DFT results

1. Sn$_2$Co in I4/mcm, no. 140: r²SCAN thermal expansion coefficient along the a axis at room temperature 17.5 ppm/K, linear thermal expansion coefficient α$_b$ at room temperature 17.5 ppm/K, axial thermal expansivity α$_c$ at room temperature 15.8 ppm/K
2. post-titanite CaGe$_2$O$_5$: r²SCAN thermal expansion coefficient along the a axis at room temperature 11.2 ppm/K, linear thermal expansion coefficient α$_b$ at room temperature 2.9 ppm/K, axial thermal expansivity α$_c$ at room temperature 7.0 ppm/K
3. hexagonal ZrO: r²SCAN thermal expansion coefficient along the a axis at room temperature 5.5 ppm/K, linear thermal expansion coefficient α$_b$ at room temperature 5.5 ppm/K, axial thermal expansivity α$_c$ at room temperature 8.3 ppm/K
4. hcp Ru in P63/mmc: r²SCAN thermal expansion coefficient along the a axis at room temperature 6.0 ppm/K, linear thermal expansion coefficient α$_b$ at room temperature 6.0 ppm/K, axial thermal expansivity α$_c$ at room temperature 6.6 ppm/K; vs experiment: linear thermal expansion coefficient = 6.7 10⁻⁶/K (hcp, in the basal plane, 300 K), linear thermal expansion coefficient = 8.7 10⁻⁶/K (along c, 300 K)
5. LaSi$_3$N$_5$ in P2$_1$2$_1$2$_1$, no. 19: r²SCAN thermal expansion coefficient along the a axis at room temperature 4.8 ppm/K, linear thermal expansion coefficient α$_b$ at room temperature 1.0 ppm/K, axial thermal expansivity α$_c$ at room temperature 6.3 ppm/K
6. InRhCa in Pnma, no. 62: r²SCAN thermal expansion coefficient along the a axis at room temperature 15.4 ppm/K, linear thermal expansion coefficient α$_b$ at room temperature 13.6 ppm/K, axial thermal expansivity α$_c$ at room temperature 8.8 ppm/K
7. pseudobrookite-type Ti$_2$MgO$_5$: r²SCAN thermal expansion coefficient along the a axis at room temperature 3.7 ppm/K, linear thermal expansion coefficient α$_b$ at room temperature 7.2 ppm/K, axial thermal expansivity α$_c$ at room temperature 10.1 ppm/K; vs experiment: linear thermal expansion coefficient = 10 10⁻⁶/K (polycrystal, 99.9% dense, 323 to 1273 K, thermomechanical analysis), linear thermal expansion coefficient = 15.64 10⁻⁶/K (pseudobrookite, along c, 298 to 873 K, in situ neutron powder diffraction)
8. SrSi2O5 in Cmce: r²SCAN thermal expansion coefficient along the a axis at room temperature 7.2 ppm/K, linear thermal expansion coefficient α$_b$ at room temperature 4.9 ppm/K, axial thermal expansivity α$_c$ at room temperature 16.8 ppm/K